{"compound": "W₂N", "space_group": "P3̄1m", "method": "optB88-vdW", "remark": "doubtful", "N(E) within ~0.2 eV of EF [states/eV per atom]": 0.541}
{"compound": "LiCuPbN2", "space_group": "P-4m2", "system": "at 8 GPa", "method": "LDA", "remark": "doubtful", "N(E) within ~0.2 eV of EF [states/eV per atom]": 0.093}
{"compound": "ordered Cd₀.₅Zn₀.₅Se", "space_group": "R3m", "system": "+3% biaxial strain parallel to (0001), zero out-of-plane strain", "method": "PBEsol", "strain-induced change in total energy [meV atom⁻¹]": 16.13, "⟨σ∥⟩ (tension positive) [GPa]": 3.452}
{"compound": "ordered Ge₀.₃₇₅Si₀.₆₂₅", "space_group": "Amm2", "system": "-2% (100) biaxial strain", "method": "SevenNet-0 (machine-learned potential)", "remark": "without LO-TO splitting", "highest optical phonon frequency at Γ [1/cm]": 395}
{"compound": "ZrSn₃O₈", "space_group": "I4̄2m", "method": "PBE", "theoretical band gap [eV]": 1.78}
{"compound": "ordered PbS₀.₅Se₀.₅", "space_group": "R3̄m", "method": "PBEsol", "remark": "doubtful: it includes the strain energy of another functional's geometry", "formation energy [eV atom⁻¹]": -0.60}
{"compound": "Fe₃CuZn₄", "space_group": "Im3̄m", "method": "PET-OMat-S (machine-learned potential)", "remark": "not the ground state", "formation energy [eV atom⁻¹]": 0.08}
{"compound": "WP", "space_group": "P6̄m2", "system": "+2% [112̄0] uniaxial strain, lateral dimensions fixed", "method": "r²SCAN", "N(E) within ~0.2 eV of EF [states/eV per atom]": 0.394, "average vF [10⁵ m/s]": 6.599}
{"compound": "MnFeCo₃Ni₃", "space_group": "P4̄m2", "method": "LDA", "magnetization M [μB/atom]": 1.24}
{"compound": "Ba₂LaNbO₆", "space_group": "C2/m", "system": "-3.6% (001) biaxial strain", "method": "r²SCAN", "lowest Γ-point phonon frequency excluding acoustic modes (imaginary reported as negative) [1/cm]": 100.5}
{"compound": "La2SbF2Cl", "space_group": "P4mm", "method": "HSE06", "theoretical band gap [eV]": 0.69}
{"compound": "NbV₃C₄", "space_group": "Pm3̄m", "method": "rev-vdW-DF2", "D(EF) [states/eV per atom]": 0.566}
{"compound": "ordered InOCl₀.₅Br₀.₅", "space_group": "Pmm2", "system": "[100], [001] shear strain component = +2.25%", "method": "PBE0@PBE", "theoretical direct gap Eg,dir [eV]": 4.001}
{"compound": "PdPtNi₂", "space_group": "R3̄m", "system": "in the FePtNi₂ lattice", "method": "PBE", "N(E) within ~0.2 eV of EF [states/eV per atom]": 1.454, "average vF [10⁵ m/s]": 3.033, "near-EF spin polarization [%]": -70.30, "largest atomic spin magnetic moment [μB]": 0.761, "ħω_p (directional average) [eV]": 6.737, "free-carrier plasma energy in the ab plane [eV]": 7.048}
{"compound": "Ge₂PBr", "system": "isolated sheet, uniaxial Δa/a0 = -1.2%, with a the shortest lattice vector", "method": "PBE", "ionisation energy [eV]": 5.49}
{"compound": "Ca2ZrTiO6", "space_group": "P4/mmm", "method": "rigid-ion Morse (force field)", "second-order elastic constant C44 [GPa]": 79.63}
{"compound": "beta-TiBr₃", "space_group": "P6₃/mcm", "system": "+1.2% (0001) biaxial strain", "method": "LDA", "largest atomic spin magnetic moment [μB]": 0.146, "strain-induced change in total energy [meV atom⁻¹]": 1.218, "⟨σ∥⟩ (tension positive) [GPa]": 0.611}
{"compound": "NaLaTi2O6", "space_group": "P4/mmm", "system": "+5.4% shear strain between [100] and [001]", "method": "PBE", "strain-induced change in total energy [meV atom⁻¹]": 8.870, "tangential stress [GPa]": 4.397}
{"compound": "Hf₂IrAgSn₂", "space_group": "R3m", "system": "ε_[11̄00] = -0.8%, uniaxial", "method": "LDA", "remark": "doubtful", "electron effective mass m* [m_e]": 0.44}
{"compound": "cubic BaTiO3", "space_group": "Pm-3m", "system": "-0.75% biaxial strain in the (001) plane", "method": "PBEsol", "electron effective mass m* [m_e]": 0.56, "experimental value": "unstrained BaTiO3 (P4mm): electron mass 6.5 m_e"}
{"compound": "Au₃Sn₂Cu₂Al₂", "space_group": "P3m1", "method": "SevenNet-0 (machine-learned potential)", "V/N [Å³ per atom]": 18.8}
{"compound": "ordered HgS₀.₅Te₀.₅", "space_group": "P4̄m2", "system": "-0.5% (001) biaxial strain", "method": "r²SCAN", "V/N [Å³ per atom]": 30.5}
{"compound": "ScGe₂SbTe₅", "space_group": "P3m1", "system": "-2.4% (0001) biaxial strain", "method": "rev-vdW-DF2", "strain-induced change in total energy [meV atom⁻¹]": 9.192, "⟨σ∥⟩ (tension positive) [GPa]": -2.137}
{"compound": "Te-I", "system": "+1.6% (0001) biaxial strain", "method": "PBEsol+D3(BJ)", "V/N [Å³ per atom]": 30.5, "experimental value": "unstrained Te (P3121): volume 33.94 Å³/atom (diffraction)"}
{"compound": "Fe₆Co₅Ni", "space_group": "Cmmm", "system": "-0.5% (001) biaxial strain", "method": "r²SCAN", "theoretical band gap [eV]": 0.00}
{"compound": "TlGaSeTe", "space_group": "P-6m2", "method": "PBE+D3(BJ)", "lowest Γ-point phonon frequency excluding acoustic modes (imaginary reported as negative) [1/cm]": 15.81}
{"compound": "MgZn2Te3", "space_group": "P3m1", "method": "HSE06@PBE", "theoretical direct gap Eg,dir [eV]": 2.256}
{"compound": "Co10NiAg", "space_group": "P3m1", "method": "WC", "N(E) within ~0.4 eV of EF [states/eV per atom]": 0.958, "near-EF spin polarization [%]": -59.88, "largest atomic spin magnetic moment [μB]": 1.753}
{"compound": "ZnBi₂O₆", "space_group": "P4₂/mnm", "system": "+3% (001) biaxial strain", "method": "PBE", "unit cell dimension a [angstrom]": 5.088, "c lattice constant [angstrom]": 9.728, "ρ [g/cm^3]": 7.642, "mean nearest-neighbour (NN) spacing [angstrom]": 2.125, "distance from oxygen to the closest atom in its first coordination shell [angstrom]": 2.110, "distance from O to its farthest first-shell neighbor [angstrom]": 2.216, "experimental value": "unstrained ZnBi2O6 (P42/mnm): a = 4.839, c = 9.742 Å (powder)"}
{"compound": "Zn₂Sn₃O₈", "space_group": "C2/m", "system": "under 4.5 GPa pressure", "method": "PBE+D3(BJ)", "remark": "doubtful", "directional harmonic mean hole mass ⟨1/mh*⟩⁻¹ [m_e]": 7.035}
{"compound": "SrBVO5", "space_group": "P3121", "method": "PBE+U", "V/N [Å³ per atom]": 13.3}
{"compound": "Cd4Mg2S5Te", "space_group": "P3m1", "method": "PET-MAD-S 1.6+D3(BJ) (machine-learned potential)", "bulk modulus K [GPa]": 56}